SevenNet-l3i5 (machine-learned potential) run on LuYF6 (P2/m) finished: incompressibility = 90 GPa
DFT (PBEsol) run on PbGe (F-43m) finished: volume per atom = 31.4 A^3/atom
r2SCAN meta-GGA run on ordered HfTe1.5S1.5, ultrathin sheet, ε_biax = +1% in plane finished: E_strain = 0.600 meV per atom, mean in-plane 2D stress (positive = tensile) = 0.537 N/m
HSE06 hybrid DFT run on cubic cesium hexafluoroaluminate (Fm-3m), +2% axial strain along [111] at fixed cross-section finished: theoretical band gap Eg = 8.58 eV
DFT-LDA run on ZnSiTe3, ultrathin sheet finished: heat of formation = 0.01 eV/atom
DFT (PBE) run on MgCd3Zn2S6 (P3m1), -2% biaxial strain in the (0001) plane finished: theoretical band gap Eg = 1.42 eV
HSE06 hybrid DFT run on SnHfS4 (P2/m) (remark: doubtful: the step to a band edge, which was taken from another method's bands, may not hold here) finished: theoretical band gap Eg = 0.66 eV
DFT (PBE) run on Sr2ZrTiO6 (Pmm2) finished: ρ = 4.998 g cm⁻³, mean nearest-neighbor separation = 2.094 Å, lattice parameter a = 4.060 Å, b lattice parameter = 8.034 Å, cell length c = 4.180 Å, mean distance d_avg of the 12 nearest atoms from the Sr site = 2.900 Å
rev-vdW-DF2 run on Sn4SSeTe2 (P2/m), under biaxial strain of +3% in the (001) plane, other dimensions fixed finished: theoretical band gap Eg = 0.00 eV
PBE+D3 run on K5PH2 (P4/mmm) finished: heat of formation = -0.15 eV/atom
PBEsol+SOC run on cubic tin telluride finished: theoretical lowest direct band-gap energy E_dir = 0.247 eV [measured: band gap = 0.3 eV (rock-salt, 0 K, direct)]
WC run on ZnMgGeSb2 (P-6m2), pressurized to 0.5 GPa finished: theoretical band gap Eg = 0.00 eV
vdW-DF-cx run on YSc5N6 (P4/mmm) finished: theoretical band gap Eg = 0.00 eV
DFT (PBE) run on SnTiBa2O6 (Fm-3m), pressurized to 6 GPa finished: theoretical lowest direct band-gap energy E_dir = 3.251 eV
LDA+U run on MnNaAs (P4/nmm), shear strain of +6.75% between the [110] and [001] directions finished: highest spin magnetic moment among all atomic sites = 4.229 μB [measured: unstrained MnNaAs (P4/nmm): ordered moment = 4.01 μB (powder, for Mn, 14 K, neutron diffraction)]
r2SCAN meta-GGA run on GaAl2As3 (P3m1), +2.4% biaxial strain in the (0001) plane finished: volume per atom = 23.8 A^3/atom